famatinite-type Cu<sub>3</sub>AsSe<sub>4</sub>, under 6 GPa pressure by DFT-LDA -> near-Fermi-level density of states (DOS, window half-width ≈ 0.2 eV) 0.238 states/eV per atom
MoSeTe in P6<sub>3</sub>mc, no. 186 by PBE+D3(BJ) -> volume per atom 21.8 Å^3/atom
Y<sub>3</sub>Hf<sub>3</sub>CoHg<sub>2</sub> in Amm2, no. 38, -0.8% strain applied along the [010] axis by DFT (PBE) -> theoretical bandgap energy 0.00 eV
zinc-blende HgSe by r2SCAN meta-GGA -> volume per atom 29.7 Å^3/atom; vs lab value: volume 28.07 Å³/atom (diffraction)
CdHgZnTe3 in Imm2 by PET-OMat-S (machine-learned potential) -> bulk modulus B<sub>0</sub> 36 GPa
CuBiO<sub>2</sub> in P4mm, no. 99 by MACE-MPA-0 (machine-learned potential) (remark: without LO-TO splitting) -> highest phonon wavenumber at q = 0 (without LO–TO splitting) 420 cm⁻¹
Mo<sub>3</sub>VS<sub>7</sub>Se in Cm, no. 8, under 6 GPa pressure by PBE+D3(BJ) (remark: doubtful) -> near-Fermi-level density of states (DOS, window half-width ≈ 0.4 eV) 0.246 states/eV per atom
YSc2N3 in P-3m1, -0.8% uniaxial strain along [1-100] by PET-OMAD-S+D3(BJ) (machine-learned potential) -> lowest optical phonon frequency at Γ (imaginary shown as negative) 159.1 cm⁻¹